{"compound": "Hf5ZrN6", "space_group": "P2/m", "system": "point defect V_N⁰ (site 4 of 4), 24-atom cell", "method": "PBEsol", "density of electronic states g(E) within roughly 0.4 eV on either side of the Fermi level [states/eV per atom]": 0.304}
{"compound": "ZnGeN2(11-20) surface", "space_group": "P3m1", "system": "9.6 Å film", "method": "PBE", "E_surf [J/m²]": 1.03}
{"compound": "Ti3CrN4", "space_group": "Pm-3m", "system": "point defect Cl_N (next to 6 Ti), 6.25% Cl", "method": "PBEsol", "lattice parameter a [Å]": 4.236, "mean dopant-site bond length (CN = 6) [Å]": 2.335, "relative change in volume per atom [%]": 4.387}
{"compound": "AlN", "space_group": "Fm-3m", "system": "(001) surface, 14.2 Å film", "method": "HSE06@PBE", "computed band gap [eV]": 4.44, "measured": "bulk AlN (2H, P63mc): band gap 6.2 eV (direct)"}
{"compound": "TiRu2NbO8", "space_group": "Cmmm", "system": "point defect V_O⁰ (next to 1 Nb, 1 Ru and 1 Ti), 24-atom cell", "method": "r²SCAN", "density of electronic states g(E) within roughly 0.4 eV on either side of the Fermi level [states/eV per atom]": 0.329, "spin polarisation near the Fermi level [%]": -70.66, "net magnetic moment of the simulation cell (spin only) [μB]": 5.998}
{"compound": "3R-NbSe2", "system": "freestanding sheet, 1 layer", "method": "r²SCAN", "density of electronic states g(E) within roughly 0.2 eV on either side of the Fermi level [states/eV per atom]": 0.865}
{"compound": "BiSbSe2Te", "space_group": "R3m", "system": "freestanding sheet, 2 layers", "method": "HSE06", "remark": "doubtful", "electron affinity χ [eV]": 5.18}
{"compound": "In", "space_group": "I4/mmm", "method": "PBE", "atomic volume [Å³/atom]": 27.7, "measured": "volume 26.14 Å³/atom (diffraction)"}
{"compound": "CuPt-ordered In0.5Ga0.5P(11-20) surface", "space_group": "R3m", "system": "8.0 Å film", "method": "PBEsol", "electron affinity χ [eV]": 4.06}
{"compound": "Hf5TiC6(1 0 0) surface", "space_group": "C2/m", "system": "14.5 Å film", "method": "PET-MAD-S 1.6 (machine-learned potential)", "E_surf [J/m²]": 3.76}
{"compound": "TaSnS3Se", "space_group": "Pm", "system": "point defect Ga_Sn, 1 in 4", "method": "rev-vdW-DF2", "substitution energy E_sub [eV]": -0.17}
{"compound": "CaCrF4", "space_group": "I4/mcm", "method": "r²SCAN", "maximum atom-resolved spin moment [μB]": 3.744}
{"compound": "Al6C3SeS2", "system": "(10-10) thin film, about 10 Å thick ({11-20} on the underlying hexagonal axes), with In for the outermost Al", "method": "PBEsol", "electron affinity χ [eV]": 3.66}
{"compound": "LiMgH3", "space_group": "R3c", "system": "point defect Li_Mg⁰, 70-atom cell", "method": "r²SCAN", "net magnetic moment of the simulation cell (spin only) [μB]": 1, "maximum atom-resolved spin moment [μB]": 0.050}
{"compound": "PtNiGeSi", "space_group": "Pmn2_1", "method": "PET-OMat-S (machine-learned potential)", "remark": "without LO-TO splitting", "ω_max(Γ) [cm^-1]": 429}
{"compound": "Pt2GeSi", "space_group": "Pmma", "system": "(100) surface, 7.5 Å film", "method": "PBE", "E_surf [J/m²]": 0.61}
{"compound": "Ge5C", "space_group": "P3m1", "method": "rSCAN", "density of electronic states g(E) within roughly 0.2 eV on either side of the Fermi level [states/eV per atom]": 0.072}
{"compound": "WSiC2", "space_group": "P6_3mc", "system": "point defect Si_C⁰ (next to 3 Si and 1 W), 32-atom cell", "method": "PBE", "density of electronic states g(E) within roughly 0.4 eV on either side of the Fermi level [states/eV per atom]": 0.436}
{"compound": "rutile HfO2(0 0 1) surface", "space_group": "P4_2/mnm", "system": "8.0 Å film", "method": "HSE06@PBE", "electron affinity χ [eV]": 1.68, "measured": "HfO2 (phase not stated): electron affinity 2.5 eV"}
{"compound": "La3Al11", "space_group": "C2/m", "system": "neutral Al vacancy (12-fold site), 28-atom cell", "method": "PBE", "density of electronic states g(E) within roughly 0.4 eV on either side of the Fermi level [states/eV per atom]": 0.352}
{"compound": "TaSnS4", "space_group": "P2/m", "system": "freestanding sheet, 1 layer", "method": "PBE+D3(BJ)", "energy of cleavage [J/m²]": 0.41}
{"compound": "BiSbTe3", "space_group": "P2_1/m", "system": "freestanding sheet, 2 layers", "method": "PET-OMat-S+D3(BJ) (machine-learned potential)", "energy of cleavage [J/m²]": 0.40}
{"compound": "ordered In0.6Ga0.2Al0.2Sb", "space_group": "R3m", "system": "point defect Ga_Sb⁰ (site 4 of 5), 40-atom cell, from the pure elements", "method": "r²SCAN+D3(BJ)", "remark": "doubtful: it includes the strain energy of another functional's geometry", "E_f [eV]": 1.62}
{"compound": "Al2InGa9N12", "space_group": "Cm", "method": "r²SCAN", "remark": "doubtful: it includes the strain energy of another functional's geometry", "energy of mixing ΔE_mix (reference states: InGa3N4 and AlGa3N4, both in space group Cm) [meV/atom]": -8.909}
{"compound": "CuPt-ordered Al0.5Ga0.5As(11-20) surface", "space_group": "R3m", "system": "6.0 Å film", "method": "HSE06@PBE", "electron affinity χ [eV]": 4.71}
{"compound": "PbSnO2", "space_group": "P2_1/m", "method": "HSE06@PBE", "computed minimum vertical band gap [eV]": 2.507}
{"compound": "MoNbAs2", "space_group": "P-3m1", "system": "(10-10) surface, 5.8 Å film", "method": "PET-MAD-S 1.6 (machine-learned potential)", "E_surf [J/m²]": 1.19}
{"compound": "SrZn2Sb2", "space_group": "P-3m1", "method": "r²SCAN", "density of electronic states g(E) within roughly 0.4 eV on either side of the Fermi level [states/eV per atom]": 0.033}
{"compound": "NbSSe", "system": "point defect Ta_Nb in a sheet, under +1% of biaxial strain in its plane, 25% Ta", "method": "optB88-vdW", "remark": "doubtful", "WF [eV]": 5.89}
{"compound": "galena (PbS)", "system": "(0 0 1) surface plane, 12.0 Å film", "method": "PBEsol", "E_surf [J/m²]": 0.26}
{"compound": "SrCuNiAs2", "space_group": "I-4m2", "system": "Bi substituting for As, 1 in 10", "method": "PET-MAD-S 1.6 (machine-learned potential)", "substitution energy E_sub [eV]": 0.91}
{"compound": "Al5AsSb4", "space_group": "R3m", "system": "(11-20) surface, 4.3 Å film", "method": "PBEsol", "computed minimum vertical band gap [eV]": 1.585}